DFT results

crystal  space group  case  observed  theory  remark  result
trigonal Al2NiRh  P3m1  -  -  HSE06 hybrid DFT  -  elastic tensor component C13 88.77 GPa; elastic tensor component C33 315.3 GPa; elastic tensor component C44 48.34 GPa; Poisson's ratio (Hill) 0.315; polycrystalline P-wave velocity 5.817 km/s; shear sound speed (polycrystalline) 3.025 km/s
hexagonal AsBa  P-6m2  on the lattice of BaSb  -  SG4  doubtful: the gap is so narrow that the bands may be crossed or inverted  calculated E_g 0.1 eV
cubic F6SrTe  Fm-3m  -  -  SevenNet-0 (machine-learned potential)  without LO-TO splitting  highest optical phonon frequency at Γ 526 cm-1
orthorhombic Cl3FRb2V  Immm  +1.6% uniaxial strain along [001]  -  HSE06 hybrid DFT  not the ground state  largest F–ligand distance in the first coordination shell 2.109 angstrom; mean transverse strain ε_trans -0.171 %
B11 CuTi  -  -2.4% biaxial strain in the (100) plane  unstrained CuTi (P4/nmm): volume 14.22 Å³/atom (diffraction)  r2SCAN+D3(BJ)-ATM  -  volume 14 Å^3/atom
monoclinic CaN6  P21/m  -  -  vdW-DF  -  reciprocal of the direction-averaged inverse hole effective mass 3.342 m₀
orthorhombic Rh3Ru  Pmmm  -  -  DFT-LDA  -  E_form 0.0 eV atom⁻¹
orthorhombic GeO4Ti  Cmmm  on the lattice of HfGeO4  -  r2SCAN meta-GGA  -  minimum optical phonon frequency ω_min at the Γ point (imaginary modes negative) -92.78 cm-1
CuGaSe2  P3m1  -  CuGaSe2 (I-42d): formation enthalpy -316.6 kJ/mol, or -0.8203 eV/atom  DFT-LDA  -  E_form -0.4 eV atom⁻¹
trigonal Pt2Se4Te2Zr  P-3m1  -  -  rVV10  -  minimum optical phonon frequency ω_min at the Γ point (imaginary modes negative) 25.04 cm-1
tetragonal Ag2PbTe4Zn  I-42m  at 2 GPa  -  r2SCAN meta-GGA  -  volume 32 Å^3/atom
tetragonal AlHfInY  P4mm  -  -  r2SCAN+D3(BJ)-ATM  -  E_form -0.4 eV atom⁻¹